- Rb2GeF6 (space group I-42m): r²SCAN volume 23.1 Å³ per atom; vs lab value: Rb2GeF6 (P63mc): volume 16.35 Å³/atom (diffraction)
- PtInSi2 (space group P-1): r²SCAN density 8.13 g/cm³, energy above competing phases 69 meV/atom, cohesive energy 4.68 eV/atom, states at Fermi level 0.29 per eV per atom
- NdPd3H4 (space group Imm2): HSE06+D3 (remark: 4f levels left out) calculated band gap 0.00 eV
- Ta4Si3 (space group I-43d): r²SCAN volume 16.1 Å³ per atom
- MnCoAl2 (103) surface (space group P4/mmm): r²SCAN surface energy 1.99 J/m²
- YCuNiS4 (space group Cm): r2SCAN+rVV10 formation energy -0.94 eV per atom
- BeB2O4 (space group Cmc21): r²SCAN volume 6.9 Å³ per atom
- Hf4Mo4N3 (space group P4/mmm): r²SCAN volume 14.0 Å³ per atom
- CuMg2GaS4 (space group I-4): r²SCAN magnetic moment 0.00 μB per atom
- BeCr2O4 (space group Fd-3m), (111) surface: r²SCAN surface energy 1.97 J/m²
- Tl6IrO12 (21-31) surface (space group R-3): r²SCAN surface energy 0.69 J/m²
- BiScIrO6 (space group P321): r2SCAN+rVV10 largest atomic moment 0.94 μB, magnetisation 0.00 T
- Cu12VAs3S16 (space group R3c): r²SCAN bulk modulus 69 GPa
- Ga6AlAs7 (space group I-4m2): r²SCAN formation energy -0.48 eV per atom
- Sc2WN4 (space group Fd-3m): the learned potential PET-MAD, at its own relaxed structure and not DFT's volume in a learned potential, at its own relaxed structure 12.15 Å³ per atom, formation energy in a learned potential, at its own relaxed structures -1.437 eV per atom, energy above rivals in a learned potential, at its own relaxed structures -2 meV per atom
- Y2RuO5 (space group I4/m): r²SCAN volume 13.0 Å³ per atom
- Ti3B5C (space group P-62m): r²SCAN magnetic moment 0.00 μB per atom
- Ba2OsO3N (space group Cmcm): r²SCAN density 8.20 g/cm³, energy above competing phases -7 meV/atom, cohesive energy 5.59 eV/atom, states at Fermi level 0.25 per eV per atom
- Ge (space group I41/a): r²SCAN shear modulus 54 GPa, Young's modulus 126 GPa; vs lab value: Ge (Fd-3m): shear modulus 56.4 GPa (treated as isotropic solid), Young's modulus 133 GPa (single crystal, 298 K, whisker, along its axis)
- HfCu2 (space group I4/mmm), ISPIN = 1: r²SCAN volume 14.8 Å³ per atom
- LaYGa2O6 (space group I41/a): r²SCAN magnetic moment 0.00 μB per atom
- Co2MnSi (space group Cmcm): r²SCAN formation energy -0.43 eV per atom; vs lab value: Co2MnSi (Fm-3m): formation enthalpy -169.6 kJ/mol (powder, 298 K, high-temperature direct synthesis calorimetry)
- SrYPd2Bi3 (space group Pm): r²SCAN magnetic moment 0.00 μB per atom
- Y2NiRh3Ge4 (space group P-4m2): r²SCAN gain of a spin spiral over the lowest collinear order 0.0 meV per magnetic atom, angle from collinear of the spiral's nearest spins that turn 0.00 °, twist of the spin spiral 0 ° per nm
- FrMoO3F (space group P4bm): HSE06 calculated least direct gap 3.03 eV
- Hf2Zr2Mo3Mn5 (space group P-6m2): r²SCAN formation energy -0.16 eV per atom
- Mg5P2Te2 (space group R-3m): r2SCAN+rVV10 calculated least direct gap 1.79 eV
- FePO4 (space group I-4): r2SCANh magnetic moment 0.00 μB per atom
- Sc2VN3 (space group Immm): r²SCAN magnetic moment 0.00 μB per atom
- CdAl3Sb5 (space group Pna21): r2SCAN+rVV10 formation energy -0.14 eV per atom
- Co4Rh5Pt (space group Amm2), double counting: fixed, bands: r2scan, kelvin: 600: r2SCAN+DMFT at 600 K with a fixed double counting, paramagnetic paramagnet's gap by DMFT 0.0 eV, paramagnet's largest lasting local moment along one axis by DMFT 0.90 μB, largest instantaneous local moment along one axis by DMFT 1.68 μB
- AgGaS2 (space group P63/mmc): r²SCAN formation energy -0.44 eV per atom; vs lab value: AgGaS2 (I-42d): formation enthalpy -302.8 kJ/mol (298 K, EMF)